DFT results

[mTASK] Ba₂O₆SnZr (space group Fm3̄m), at a pressure of 1.5 GPa: calculated band gap = 5.63 eV [lab value: BaZr0.5Sn0.5O3 (alloy, Pm-3m) at ambient pressure: band gap 4.2 eV (UV-vis diffuse reflectance at room temperature)]
[HISS] ordered AlP₀.₅Sb₀.₅ (space group Pmc2₁), under uniaxial strain of +1.2% in the [001] direction: calculated band gap = 1.75 eV
[RS-DDH] ordered ZnS₀.₈Se₀.₂ (space group Imm2): calculated band gap = 3.16 eV
[HSE] AlO₄VZn (space group Imma) (remark: doubtful): calculated band gap = 2.01 eV
[HISS+SOC] AuCuHgSnS4 (space group I-4): calculated band gap = 0.86 eV
[HSE] As₂Ga₅PSb₂ (space group Imm2), in the unit cell of In₅PAs₂Sb₂: calculated band gap = 0.00 eV
[HSE12s] BaCu₂Ge₂La (space group P4mm): calculated band gap = 0.00 eV
[DD-r²SCANH] LaNaO₂ (space group R3̄m): calculated band gap = 4.33 eV
[HSE] CdP₂Sn (space group I4̄2d), in the unit cell of ZnSnP₂: calculated band gap = 1.86 eV [lab value: unstrained CdP2Sn (I-42d): band gap 1.14 eV]
[GFN1-xTB (tight binding)] ordered AgCl₀.₇₅Br₀.₂₅ (space group I4̄2m), uniaxial [001] strain of +1.5%, laterally clamped: calculated band gap = 2.64 eV
[HSE] B₄Ni₅RhSc₂ (space group Cmmm): calculated band gap = 0.00 eV
[LDA] Ca₂Pd (space group I4/mcm): calculated band gap = 0.00 eV